Computed values

DFT (LDA) run on (001) scheelite zirconium orthogermanate surface, film thickness 5.3 Å finished: E_vac − E_VBM = 7.69 eV
DFT-PBEsol run on (001) ordered Sn0.5Ge0.5O2 surface in No. 14, film thickness 5.1 Å finished: E_vac − E_VBM = 7.42 eV
HSE06@PBE run on (11-20) K4ZnP2 surface in No. 166, film thickness 8.5 Å finished: E_vac − E_VBM = 3.21 eV
DFT-PBEsol run on (100) KLaTi2O6 surface in No. 121, film thickness 5.5 Å finished: E_vac − E_VBM = 5.13 eV
DFT (LDA) run on α-germanium(II) selenide, two-dimensional (2D) nanosheet, 2 monolayers finished: E_vac − E_VBM = 4.77 eV [experiment: GeSe (orthorhombic (GeS-type, Pnma)): ionisation energy 5.47 eV (photoemission)]
DFT (LDA) run on ordered W0.5Mo0.5O3 in No. 31, two-dimensional (2D) nanosheet, 2 monolayers finished: E_vac − E_VBM = 9.07 eV
DFT (r2SCAN) run on (0001) alpha-quartz silicon(IV) oxide surface in No. 154, film thickness 9.1 Å finished: E_vac − E_VBM = 8.70 eV [experiment: SiO2 (amorphous): ionisation energy 9.4 eV]
DFT (r2SCAN) run on TiWO5 in Pmn21, (100) surface, 3.8 Å film finished: E_vac − E_VBM = 7.29 eV
DFT (LDA) run on LaNbO4 in I41/a, (001) surface, 11.7 Å film finished: E_vac − E_VBM = 7.22 eV
PW91 run on (100) β-manganese(IV) oxide surface in No. 136, film thickness 4.5 Å (remark: not the ground state) finished: E_vac − E_VBM = 6.57 eV
HSE06@PBE run on (010) Pb3SSeTe surface in No. 44, film thickness 6.3 Å finished: E_vac − E_VBM = 4.78 eV
DFT-PBE run on SnCrTe3, two-dimensional (2D) nanosheet finished: E_vac − E_VBM = 4.75 eV